At the vdW-DF-cx level, tetragonal Nb1 Pd1 Ti1 Zn1 (110) (P4mm, tetragonal) (7.9 Å film) shows an electronic DOS in a window of about ±0.2 eV centered on the Fermi energy of 0.815 states/eV per atom. At the HSE12s level, Mn3ZnC (Pm-3m) shows an electronic DOS in a window of about ±0.4 eV centered on the Fermi energy of 0.301 states/eV per atom, a spin polarisation near the Fermi level of -44.06 % and a largest on-site spin moment of 3.970 μ_B. In experiments on Mn3ZnC (Pm-3m), the ordered moment is 1.3 μB (powder, for Mn, 295 K, neutron diffraction). At the SevenNet-0 (machine-learned potential) level, trigonal Ag1 Au2 C3 Ni9 (P$\bar{3}$m1, trigonal) shows an E$_{form}$ of 0.06 eV per atom. According to DFT (PBEsol), a neutral oxygen vacancy (V$_\text{O}$) (site 2 of 2) in tetragonal Ba1 Eu1 Fe2 O5 (P4/mmm, tetragonal) (36-atom cell) (remark: not the ground state) has an average outward movement of the atoms coordinating the defect site of 0.047 Å and a maximum host-atom displacement Δr$_{max}$ of 0.103 Å.